{"formula": "NiAgIn3", "sg": "P3m1", "case": "(11-20) surface, 9.3 Å film", "xc": "PET-OMat-S (machine-learned potential)", "surface energy [J/m²]": 0.57}
{"formula": "(0 0 1)-oriented rock-salt TaC surface", "case": "d_slab = 11.2 Å", "expt.": "work function = 4.3 eV ((001) face, experiment quoted from Aizawa)", "xc": "MS2", "work function [eV]": 3.61}
{"formula": "D022 NbAl3", "case": "Ta on the Nb site, on 1 of 9 sublattice sites", "xc": "MACE-MPA-0 (machine-learned potential)", "substitution energy [eV]": 0.36}
{"formula": "(1 1 0)-oriented ordered NiGe0.5Si0.5 surface", "sg": "No. 25", "case": "d_slab = 4.6 Å", "xc": "MACE-MPA-0 (machine-learned potential)", "surface energy [J/m²]": 0.82}
{"formula": "molybdenum iron boride (MoFe2B4)", "case": "film, in (001) orientation,, t ≈ 12 Å, outermost Fe atoms replaced with Co", "xc": "DFT (PBEsol)", "calculated band gap [eV]": 0.00}
{"formula": "(0 0 1)-oriented Al1 O4 P1 surface", "sg": "No. 4", "case": "d_slab = 4.5 Å", "xc": "PBE+D3", "ionization energy [eV]": 8.24}
{"formula": "indium aluminum phosphide (InAl2P3)", "sg": "No. 44", "case": "neutral vacant P site (next to 2 Al and 2 In), 30-site supercell", "xc": "DFT (PBEsol)", "mean outward shift of the defect site's first shell of neighbours [Å]": -0.213, "largest shift of a host atom [Å]": 0.482}
{"formula": "C1 Mo1 N3 Ta1 W2", "sg": "No. 156", "xc": "PET-OMat-S (machine-learned potential)", "volume [Å³ per atom]": 10.5}
{"formula": "PtSTe", "sg": "P3m1", "xc": "DFT (r2SCAN)", "density of states within about 0.2 eV of the Fermi level [states/eV per atom]": 0.218, "mean Fermi velocity [10⁵ m/s]": 4.378}
{"formula": "vanadium boride (V2B3)", "sg": "No. 63", "xc": "DFT (r2SCAN)", "density of states within about 0.2 eV of the Fermi level [states/eV per atom]": 0.383}
{"formula": "indium nitride (InN)", "case": "film, in (10-10) orientation,, t ≈ 12 Å, outermost In atoms replaced with Sc", "xc": "DFT (PBE)", "electron affinity [eV]": 2.87}
{"formula": "ordered HgSe0.4Te0.6", "sg": "No. 44", "xc": "DFT (r2SCAN)", "calculated gap between filled and empty levels [eV]": 0.000}